First-principles data

Crystal & Symmetry & System & Theory & Remark & Result & experiment \\
\hline
hafnium zirconium oxide (HfZrO$_{4}$) & #115 & +1% (001) biaxial strain & PBE0@PBE & - & calculated direct band gap 6.931 eV & - \\
hafnium zirconium nitride (HfZr$_{5}$N$_{6}$) & #12 & - & PBE & - & density of states within about 0.4 eV of the Fermi energy 0.301 states/eV per atom & - \\
copper gallium tungsten oxide (CuGaW$_{2}$O$_{8}$) & #3 & - & PBEsol & without LO-TO splitting & top zone-centre optical mode 851 1/cm & - \\
SnGeRhVTe$_{6}$ & - & isolated sheet & HSE06 & - & calculated VBM–CBM gap 1.0 eV & - \\
KBaSnNbO6 & F-43m & - & LDA & doubtful: it includes the strain energy of another functional's geometry & formation energy -2.8 eV per atom & - \\
Ni-diopside (NiCaSi$_{2}$O$_{6}$) & - & ε_[001] = -2%, uniaxial & MACE-MPA-0 (machine-learned potential) & - & mean atomic volume 11 A^3/atom & unstrained NiCaSi2O6 (C2/c): volume 10.89 Å³/atom (diffraction) \\
BAlP$_{2}$ & #156 & - & HSE06 & - & calculated direct band gap 2.118 eV & - \\
Ag-Co-Al compound Ag$_{2}$CoAl & #156 & 2.5 GPa & EAM (force field) & - & mean atomic volume 15 A^3/atom & - \\